Simulation summary

At the rVV10 level, C6H12As2O8 (space group P-1) shows a volume of 11.1 Å³/atom.
According to r²SCAN, Ti5C2N3 (space group Immm) (+1.5% biaxial strain in the (001) plane) has a volume of 10.0 Å³/atom.
At the r²SCAN+SOC level, Ta12RhAuSb2 (space group Pmm2) shows a volume of 17.8 Å³/atom.
At the r²SCAN level, Cu3Al2Sn (space group Amm2) shows a volume of 14.8 Å³/atom.
According to MACE-MPA-0 (machine-learned potential), ZrTi5S8 (space group Cmmm) (+1.5% uniaxial strain along [001]) has a volume of 17.0 Å³/atom.
According to GFN1-xTB (tight binding), Ir7Sn (space group Fm-3m) (+1.6% uniaxial strain along [110]) has a volume of 15.0 Å³/atom.
At the r²SCAN+D3(BJ)-ATM level, Pt7Ge3Si (space group P-6m2) shows a volume of 15.9 Å³/atom.
Experiment gives CCl3F3Si (C2/m) at ambient pressure a volume of 21.24 Å³/atom (diffraction). According to r²SCAN+D3(BJ), CCl3F3Si (space group C2/m) (at 3 GPa) has a volume of 17.3 Å³/atom.
At the r²SCAN level, KCrF2Cl2 (space group P4/mmm) (remark: not the ground state) shows a volume of 19.8 Å³/atom.
According to PET-MAD-S 1.6 (machine-learned potential), Cd3Zn5S6Se2 (space group P3m1) has a volume of 22.4 Å³/atom.
According to r²SCAN, In3PAs2 (space group Imm2) (+1.6% biaxial strain in the (001) plane) has a volume of 27.9 Å³/atom.
At the PET-OMat-S (machine-learned potential) level, NiAgPd3Al (space group P-6m2) shows a volume of 14.9 Å³/atom.
At the GGA-PBEsol level, MgCd3SSe3 (space group P3m1) shows a volume of 26.9 Å³/atom.
At the SevenNet-0 (machine-learned potential) level, FeCu2Ga (space group Fm-3m) (at 6 GPa) shows a volume of 12.0 Å³/atom.
At the rVV10 level, C16H10ZnN4O2 (space group P-1) (at 2 GPa) shows a volume of 9.0 Å³/atom.
According to LAK, Mg2SnSiN4 (space group I-42m) (+0.5% uniaxial strain along [001]) has a volume of 12.2 Å³/atom.
According to PET-OMat-S (machine-learned potential), Hf3Sn2O10 (space group R-3m) has a volume of 11.1 Å³/atom.
At the MACE-MPA-0 (machine-learned potential) level, Ru8Ag (space group I4/mmm) shows a volume of 14.3 Å³/atom.
At the r²SCAN level, MgAu5Ag2 (space group I4/mmm) (-0.75% biaxial strain in the (100) plane) shows a volume of 17.3 Å³/atom.
At the r²SCAN level, Y2SnTe4 (space group Cm) (at 1 GPa) shows a volume of 34.3 Å³/atom.
In experiments on unstrained SnTe (Fm-3m), the volume is 31.11 Å³/atom (diffraction). According to vdW-DF-cx, rocksalt tin telluride (+1.5% uniaxial strain along [111]) has a volume of 31.6 Å³/atom.
At the SevenNet-l3i5 (machine-learned potential) level, α-nickel molybdate shows a volume of 12.9 Å³/atom.
According to mBEEF, Ru2CuNiAl4 (space group P4mm) has a volume of 12.7 Å³/atom.
As measured, C12H8AgN5O3 (C2) at ambient pressure has a volume of 11.46 Å³/atom (293 K, diffraction). At the r²SCAN+D3(BJ) level, C12H8AgN5O3 (space group C2) (at 1 GPa) shows a volume of 10.1 Å³/atom.